First-principles data

rhombohedral potassium niobium oxide [R3m, rhombohedral] / r²SCAN / energy of formation: -2.78 eV/atom; vs experiment: KNbO3 (orthorhombic perovskite, Amm2): formation enthalpy -1336 kJ/mol (powder, 298 K, oxide melt solution calorimetry with thermochemical cycle)
FeRh2Ga3 [P4/mmm, tetragonal] / HSE06 / volume: 12.8 Å³/atom
Ti2Pd3NiGe3 [Amm2, orthorhombic] / optB88-vdW (remark: doubtful: it includes the strain energy of another functional's geometry) / energy of formation: -0.41 eV/atom
C16H4Cl4N4 [P-1, triclinic], P = 2 GPa / rVV10 / calculated smallest direct gap: 1.528 eV
Zr3S2SeTe3 [R3] / r2SCAN+D3(BJ) / density of states within about 0.2 eV of the Fermi level: 0.102 states/eV per atom
orthorhombic perovskite ScVO3 / r2SCAN+D3(BJ)-ATM / net moment: 0.40 μB/atom
Zr4P [Pm-3m, cubic] / PBEsol / bulk modulus: 113 GPa
Sc2VAsO8 [Amm2, orthorhombic] / PET-OMat-S (machine-learned potential) / volume: 13.5 Å³/atom